Bulk modulus: theory against experiment

bertrandite (Be4Si2O7(OH)2). Calculations give 73.1 GPa with GGA-PBE, 78.2 GPa with PBE0 and 78.7 GPa with HSE. In the lab it is 70 GPa (bertrandite, single crystal, isothermal, static compression).

orthorhombic TbMnO3. Calculations give 174 GPa with r²SCAN and 174 GPa with r²SCAN+U. Measurements give 188 GPa (orthorhombic distorted perovskite, powder, 298 K, Birch-Murnaghan fit, synchrotron high-pressure XRD).

trigonal ZrMo2O8 (P-31c). Calculations give 35 GPa with r²SCAN+rVV10. Measurements give 17 GPa (α).

cotunnite-type BaCl2. Calculations give 33 GPa with r²SCAN, 43.41 GPa with LDA and 33.29 GPa with GGA-PBEsol. In the lab it is 47.2 GPa.

As2Te3 (C2/m). Calculations give 26.17 GPa with MACE-MPA-0+D3(BJ) (machine-learned potential), 35.03 GPa with PBE+D3(BJ) and 35.09 GPa with PBE+D4. Measurements give 24 GPa (powder, high-pressure X-ray diffraction).

NiWO4 (P2/c). Calculations give 175 GPa with r²SCAN, 175 GPa with r²SCAN+U and 181 GPa with r²SCAN+U+rVV10. Experiment gives 137 GPa (monoclinic wolframite, powder, high-pressure synchrotron XRD).

β-NaFeO2-type MgSiN2. Calculations give 171 GPa with GGA-PBE, 186 GPa with r²SCAN and 188 GPa with LDA. In the lab it is 184 GPa (powder).

Cr2GaC (P63/mmc). Calculations give 128 GPa with HSE, 145 GPa with r²SCAN0 and 168 GPa with GGA-PBE. In the lab it is 188 GPa (powder, synchrotron XRD in a diamond anvil cell to 50 GPa).

monoclinic BaBiO3 (C2/m). Calculations give 124 GPa with r²SCAN+rVV10 and 119 GPa with r²SCAN. Measurements give 157 GPa (high-pressure X-ray diffraction).

orthorhombic BaSi2. Calculations give 34 GPa with r²SCAN and 36 GPa with r²SCAN+rVV10. In the lab it is 27.9 GPa and 27.94 GPa (powder, high-pressure X-ray diffraction).

C (Fd-3m). Calculations give 465.7 GPa with LDA, 450.7 GPa with GGA-PBEsol and 470 GPa with HSE. In the lab it is 441.8 GPa (diamond, single crystal, 300.7 K, adiabatic) and 435 GPa (diamond).

SrIrO3 (Pnma). Calculations give 81 GPa with r²SCAN. Measurements give 187.1 GPa.